Simulation summary

When Ta2O5 (tantalum(V) oxide) in C2/m, no. 12 (+2% (100) biaxial strain) is calculated with GGA-PBEsol (remark: without LO-TO splitting), the top zone-centre optical mode is 959 cm⁻¹.
When NiPtAg2O4 in P2/m (+3% uniaxial strain along [010], other dimensions held) is calculated with r²SCAN (remark: without LO-TO splitting), the top zone-centre optical mode is 672 cm⁻¹.
We ran GGA-PBEsol on β-moly disilicide (+1.2% (10-10) biaxial strain) (remark: without LO-TO splitting) and found that its top zone-centre optical mode is 402 cm⁻¹. In the lab, unstrained MoSi2 (I4/mmm) shows a highest zone-centre phonon of 440 cm⁻¹ (Raman scattering).
We ran HSE06+D3(BJ) on MgS2O6 in R3, no. 146 (remark: without LO-TO splitting) and found that its top zone-centre optical mode is 1268 cm⁻¹.
When SnGeBi2Se5 in R3m, no. 160 is calculated with rVV10 (remark: without LO-TO splitting), the top zone-centre optical mode is 186 cm⁻¹.
When PbNb2O6 (lead niobate) in C2/m, no. 12 is calculated with MACE-MPA-0 (machine-learned potential) (remark: without LO-TO splitting), the top zone-centre optical mode is 795 cm⁻¹.
We ran GGA-PBEsol on In2CuAgTe4 in I-42m, no. 121 (-2% (001) biaxial strain) (remark: without LO-TO splitting) and found that its top zone-centre optical mode is 183 cm⁻¹.
We ran LDA on Sn2GeSi in P-6m2 (remark: without LO-TO splitting) and found that its top zone-centre optical mode is 439 cm⁻¹.